First-principles data

MgHgZnTe3 (space group Imm2, no. 44), -1% uniaxial strain along [010] / PBEsol+U / directional harmonic mean hole mass ⟨1/mh*⟩⁻¹: 0.173 mₑ
alpha-quartz SiO2 (space group P3221) / DFT-r2SCAN (remark: doubtful: the differences between the cells may be largely numerical noise or rounding) / directional harmonic mean hole mass ⟨1/mh*⟩⁻¹: 3.266 mₑ
rhombohedral MoS2, -0.5% biaxial strain in the (0001) plane / PBE+D3(BJ) / directional harmonic mean hole mass ⟨1/mh*⟩⁻¹: 0.709 mₑ / E_strain: 0.877 meV atom⁻¹ / direction-averaged in-plane stress σip (positive for tension): -1.440 GPa [expt.: unstrained MoS2 (2H, P63/mmc): hole mass = 0.8 m_e (in the basal plane, 20 K, ARPES)]
Al5P4As (space group I-4, no. 82) / DFT-PBEsol / directional harmonic mean hole mass ⟨1/mh*⟩⁻¹: 0.325 mₑ / Voigt–Reuss–Hill shear modulus: 44.44 GPa / E_VRH: 113.3 GPa / elastic modulus C11: 133.8 GPa / elastic modulus C12: 53.85 GPa
BaSrZr2O6 (space group P4/mmm, no. 123), -4.5% biaxial strain in the (001) plane / DFT-PBE (remark: doubtful) / directional harmonic mean hole mass ⟨1/mh*⟩⁻¹: 1.206 mₑ
TiSiO4 (space group Pmn2_1, no. 31) / DFT-PBE / directional harmonic mean hole mass ⟨1/mh*⟩⁻¹: 1.734 mₑ
BaCaZr2O6 (space group P4/mmm, no. 123), on the lattice of BaSrZr2O6 / LAK (remark: doubtful) / directional harmonic mean hole mass ⟨1/mh*⟩⁻¹: 1.362 mₑ
ScPb2TaO6 (space group Pmm2, no. 25) / DFT-PBEsol (remark: doubtful) / directional harmonic mean hole mass ⟨1/mh*⟩⁻¹: 0.698 mₑ
InGaZnO4 (space group R3m, no. 160), +1% biaxial strain in the (0001) plane / DFT-PBEsol (remark: doubtful) / directional harmonic mean hole mass ⟨1/mh*⟩⁻¹: 1.012 mₑ
Pb3ZrTi2O9 (space group Pmm2, no. 25), +1.5% uniaxial strain along [100] / DFT-PBEsol / directional harmonic mean hole mass ⟨1/mh*⟩⁻¹: 0.503 mₑ / E_strain: 1.346 meV atom⁻¹ / applied uniaxial stress (σ > 0 for tension): 2.245 GPa
Sn2GeSiO8 (space group I-4, no. 82) / DFT (LDA) (remark: doubtful) / directional harmonic mean hole mass ⟨1/mh*⟩⁻¹: 6.475 mₑ
GaAl2BAs4 (space group Cm, no. 8), +1.6% uniaxial strain along [100] / DFT-PBEsol (remark: doubtful: the gap is so narrow that the bands may be inverted) / directional harmonic mean hole mass ⟨1/mh*⟩⁻¹: 0.170 mₑ
CsKAgLaCl6 (space group F-43m, no. 216) / r2SCAN+rVV10 / directional harmonic mean hole mass ⟨1/mh*⟩⁻¹: 0.908 mₑ
AlBN2 (space group P-6m2, no. 187), at 2 GPa / PBE+D3(BJ) / directional harmonic mean hole mass ⟨1/mh*⟩⁻¹: 1.824 mₑ
Ga5NP3As (space group Imm2, no. 44) / r2SCAN+D3(BJ) / directional harmonic mean hole mass ⟨1/mh*⟩⁻¹: 0.210 mₑ
ScAlO3 (space group Cm, no. 8), -1.2% uniaxial strain along [001] / DFT-PBE / directional harmonic mean hole mass ⟨1/mh*⟩⁻¹: 3.047 mₑ
ZrTiO4 (space group Pmmn, no. 59) / PBEsol+U+D3(BJ)-ATM (remark: doubtful) / directional harmonic mean hole mass ⟨1/mh*⟩⁻¹: 1.174 mₑ
SrPbSn2O6 (space group Amm2, no. 38) / PBE+D3(BJ) / directional harmonic mean hole mass ⟨1/mh*⟩⁻¹: 1.100 mₑ
GaIn4P5 (space group Imm2, no. 44), at 0.5 GPa / revTPSS / directional harmonic mean hole mass ⟨1/mh*⟩⁻¹: 0.157 mₑ
GeAs2S2Te2 (space group R3m, no. 160) / vdW-DF-cx / directional harmonic mean hole mass ⟨1/mh*⟩⁻¹: 0.512 mₑ
Mg2Cd2Se3Te (space group P3m1) / DFT-PBEsol / directional harmonic mean hole mass ⟨1/mh*⟩⁻¹: 0.397 mₑ / Voigt–Reuss–Hill shear modulus: 13.76 GPa / E_VRH: 37.57 GPa / elastic modulus C11: 65.90 GPa / elastic modulus C12: 39.13 GPa
PbCdS2O6 (space group Pm, no. 6), +1.5% biaxial strain in the (001) plane, other dimensions held / revPBE / directional harmonic mean hole mass ⟨1/mh*⟩⁻¹: 1.562 mₑ
Pb2ZrSnO6 (space group P4/mmm, no. 123) / DFT-PBEsol (remark: doubtful) / directional harmonic mean hole mass ⟨1/mh*⟩⁻¹: 1.652 mₑ
GaAlO3 (space group Cm) / vdW-DF-C09 / directional harmonic mean hole mass ⟨1/mh*⟩⁻¹: 4.044 mₑ
α-CsPbBr3, -1.6% uniaxial strain along [111] / DFT-PBEsol / directional harmonic mean hole mass ⟨1/mh*⟩⁻¹: 0.132 mₑ / E_strain: 0.393 meV atom⁻¹ / applied uniaxial stress (σ > 0 for tension): -0.186 GPa [expt.: unstrained CsPbBr3 (Pnma): hole mass = 0.26 m_e (angle-resolved photoelectron spectroscopy)]
MgLaLuO4 (space group I4mm, no. 107), at 12 GPa / DFT-PBEsol / directional harmonic mean hole mass ⟨1/mh*⟩⁻¹: 2.392 mₑ
RbAgO (space group I4/mmm, no. 139), -1% biaxial strain in the (001) plane / DFT-PBE (remark: doubtful) / directional harmonic mean hole mass ⟨1/mh*⟩⁻¹: 3.567 mₑ
AuBr (space group P42/ncm), -2.4% biaxial strain in the (001) plane / PBE+D3(BJ) (remark: doubtful) / directional harmonic mean hole mass ⟨1/mh*⟩⁻¹: 0.553 mₑ
TaNbV2O10 (space group Pm, no. 6) / DFT-r2SCAN / directional harmonic mean hole mass ⟨1/mh*⟩⁻¹: 2.576 mₑ
Mo2SSe2Te (space group P3m1), -1.5% biaxial strain in the (0001) plane / DFT (LDA) / directional harmonic mean hole mass ⟨1/mh*⟩⁻¹: 1.244 mₑ
O3-NaCoO2, +1% uniaxial strain along [1-100] / TASK (remark: doubtful: the result may have an error that comes from the set-up or the analysis) / directional harmonic mean hole mass ⟨1/mh*⟩⁻¹: 4.464 mₑ
InGa2Al2As5 (space group Cm), +2% biaxial strain in the (001) plane / r2SCAN+D3(BJ) / directional harmonic mean hole mass ⟨1/mh*⟩⁻¹: 0.160 mₑ